* As2 Ge1 S6 Tl2 (P-3, No. 147): r2SCAN+rVV10 enthalpy of formation -0.3 eV atom⁻¹
* In1 Sc1 Te3 (R3m, No. 160): r2SCAN+rVV10 shear elastic modulus 17 GPa, modulus of elasticity in tension 42 GPa
* calcium orthovanadate (C2/m, No. 12), compare: elements: BEEF-vdW BEEF-vdW formation energy -2.889 eV atom⁻¹, σ(ΔEf) over the BEEF-vdW ensemble 0.265 eV atom⁻¹; vs lab value: Ca3V2O8 (R3c): formation enthalpy -3782.5 kJ/mol (298 K)
* Ca1 N2 Zr1 (R-3m, No. 166): HSE computed smallest valence-to-conduction band separation at the same k-point 2.13 eV
* As5 Fe12 (R32, No. 155): r²SCAN incompressibility 122 GPa
* ordered Mg0.8Zn0.2O (I4/m, No. 87): r²SCAN incompressibility 172 GPa
* As3 Sb1 Te6(10-2) slab (P21/m, No. 11): r2SCAN+rVV10 surface formation energy 0.2 J/m2
* Al6 Fe1 Ga2 (P-62m, No. 189): r²SCAN maximum local magnetic moment 0.93 μ_B, μ0M 0.00 T, magnitude of the spin polarisation P at the Fermi energy 0.00 %, energy of the lowest non-ferromagnetic order relative to the ferromagnetic state -18 meV per magnetic atom
* hexagonal GST-147 (P-3m1, No. 164): r2SCAN+rVV10 enthalpy of formation -0.1 eV atom⁻¹; vs lab value: formation enthalpy -135.32 kJ/mol (layered tetradymite-like, 298 K, silver-saturated, extrapolated from 455-505 K, EMF of galvanic cells)
* Be1 F6 K1 Y1 (P21/m, No. 11): r²SCAN mean atomic volume 13 Å3/atom
* Bi5 O9 Sc1 (Cm, No. 8): r2SCAN+rVV10 mass density 8.59 g/cm³, E_compound − E_competing phases 140 meV/atom, cohesive energy Ec 4.47 eV atom⁻¹
* B1 Co4 Y1 (P6/mmm, No. 191): GGA-PBEsol mean atomic volume 12 Å3/atom; vs lab value: volume 12.54 Å³/atom (diffraction)
* Mn1 Se6 Ti3 (R-3, No. 148): r2SCAN+rVV10 shear elastic modulus 40 GPa, modulus of elasticity in tension 96 GPa
* In1 Ni2 Zr2 (P4/mbm, No. 127): r²SCAN net magnetization 0.0 μB/atom
* BPS4 (I222): r2SCAN+rVV10 mean atomic volume 22 Å3/atom; vs lab value: volume 22.15 Å³/atom (diffraction)
* ordered W0.75Mo0.25S2 (P-6m2, No. 187): r2SCAN+rVV10 incompressibility 60 GPa
* As2 Nb1 Ni4(201) slab (P42/mnm, No. 136), ISPIN = 1: r²SCAN work function φ 4.7 eV
* AgMg2InTe4 (I-42m): AFQMC on cohesion (with the RPA's size correction) E_coh (AFQMC) 2.967 eV atom⁻¹, ratio of the correlation contribution to the total cohesive energy 40 %
* tricadmium silicate (P4/nmm, No. 129): a fit to the RPA's screening (on r2SCAN's bands) inverse range of the dielectric screening 1.40 Å⁻¹
* Sr3Zr2O7 (Cmcm): G0W0@r2SCAN (with r2SCAN's spin-orbit coupling added) computed Eg^dir (G0W0+SOC) 5.84 eV, computed difference between the direct and fundamental band gaps (G0W0+SOC) 0.10 eV
* Fe5 Ge2(31-1) slab (C2/m, No. 12): r2SCAN+rVV10 surface formation energy 1.9 J/m2
* ordered MoSe0.5S1.5 (P3m1, No. 156): r2SCAN+rVV10 shear elastic modulus 39 GPa, modulus of elasticity in tension 94 GPa
* Hf1 O6 Ru1 Sr2 (I4/m, No. 87), double counting: following, bands: pbesol, kelvin: 600: PBEsol+DMFT at 600 K with no U on the anions magnetic-ion character at the poorer band edge in DMFT, set to 0 if gapless or if a wide band determines the gap 0.00 %
* Al1 Cl4 Sb2 Se2 (P-1, No. 2): diffusion Monte Carlo on cohesion (with LDA's fixed nodes) diffusion Monte Carlo cohesive energy 3.22 eV atom⁻¹